Benchmark for BaS3 (P21212)

Volume: expt.: 24.16 Å³/atom (diffraction) | calculated: r2SCAN+rVV10 26.52 Å³/atom